First-principles data

Li6AsP in P-6m2, superlattice, 1/1 stacking by MVS -> calculated bandgap energy 1.2 eV
Ca3MgSe4 in P-43m by DFT-PBEsol -> calculated bandgap energy 2.7 eV
LaScO2 in R-3m by DFT-PBEsol -> calculated bandgap energy 0.0 eV
AgCu2Sn in Amm2 by DFT-HSE06 -> calculated bandgap energy 0.0 eV
CoNiSn4 in R-3m by HSE12s -> calculated bandgap energy 0.0 eV
Sr6SiGeO2 in Imm2, P = 1 GPa by revPBE0 -> calculated bandgap energy 1.3 eV
Sr2IrPtIn4 in Amm2, in the unit cell of Sr2CoIrIn4 by HSEsol -> calculated bandgap energy 0.0 eV
VMnAs in P4/nmm by DFT-HSE06 -> calculated bandgap energy 0.0 eV
KNbO3 in P4mm, uniaxial strain ε = -3% along [001] by DFT (LDA) (remark: doubtful) -> calculated bandgap energy 1.5 eV
Zr2RuCo3 in R-3m by HISS -> calculated bandgap energy 0.0 eV
cinnabar (HgS), (10-10) biaxial strain, ε = -3% by DD-r2SCANH -> calculated bandgap energy 2.1 eV [experiment: unstrained HgS (red HgS, P3121): band gap = 2.1 eV]
RbCaSbI6 in P312, (0001) biaxial strain, ε = +1.5% by DFT-PBEsol -> calculated bandgap energy 2.5 eV
CaV2PdO8 in P-3, in the unit cell of BaV2PdO8 by HISS -> calculated bandgap energy 4.1 eV
stannite-type Cu2CdSnSe4, (100) biaxial strain, ε = -3.6% by BLYP -> calculated bandgap energy 0.0 eV [experiment: unstrained Cu2CdSnSe4 (tetragonal, I-42m): band gap = 0.96 eV]
Mo2SiGe3 in Amm2 by PBEsol+DMFT -> calculated bandgap energy 0.0 eV
chalcopyrite MgSiN2, uniaxial strain ε = +4.5% along [110] by DFT-HSE06 -> calculated bandgap energy 4.9 eV [experiment: unstrained MgSiN2 (wurtzite-type superstructure, orthorhombic, Pna21): band gap = 5.6 eV (powder, X-ray absorption and emission spectroscopy)]
Li2MgZnAs2 in P-4m2 by DD-RSH-CAM -> calculated bandgap energy 1.9 eV
BaAgSeF in P4/nmm, +3% [100] uniaxial strain, lateral dimensions fixed by AK13 -> calculated bandgap energy 2.5 eV
epsilon-TaN in P-62m, P = 2 GPa by r2SCAN+SOC -> calculated bandgap energy 0.0 eV [experiment: TaN (ε, hexagonal, P-62m) at ambient pressure: band gap = 0 eV (a metal, no gap)]
ScGaN2 in P2/m, +1.2% biaxial strain in the (100) plane by RS-DDH -> calculated bandgap energy 2.2 eV
Cu2CdSiSeTe3 in Cm, -2% uniaxial strain along [100] by DFT-HSE06 -> calculated bandgap energy 1.3 eV
D019 Fe3Ga in P63/mmc by optB86b-vdW -> calculated bandgap energy 0.0 eV
BeCN2 in I-42d, at 6 GPa by BLYP -> calculated bandgap energy 4.3 eV
Nb3NiMo4 in P4/mmm by DFT-r2SCAN -> calculated bandgap energy 0.0 eV
WRu2In in P4/mmm by PBEsol+DMFT -> calculated bandgap energy 0.0 eV
YHSSe in P21/m by DFT (LDA) -> calculated bandgap energy 1.5 eV
B5N4P in I-4, uniaxial strain ε = +0.8% along [001] by LAK -> calculated bandgap energy 3.9 eV
CuInSSe in I212121, -2.25% [001] uniaxial strain, lateral dimensions fixed by DFT-HSE06 -> calculated bandgap energy 1.1 eV [experiment: unstrained CuInSSe (I-42d): band gap = 1.25 eV (powder, diffuse reflectance)]
AlNbO4 in I41md, +0.75% shear deformation between [001] and [100] by WC -> calculated bandgap energy 2.1 eV
GeSi3 in P-4m2, P = 1 GPa by DFT-HSE06 -> calculated bandgap energy 0.9 eV
NbVF6 in I4/mmm, +1% uniaxial strain along [110], other dimensions held by DFT-HSE06 (remark: doubtful) -> calculated bandgap energy 2.2 eV
Zn4SSe3 in I-42m by DFT-HSE06 -> calculated bandgap energy 2.6 eV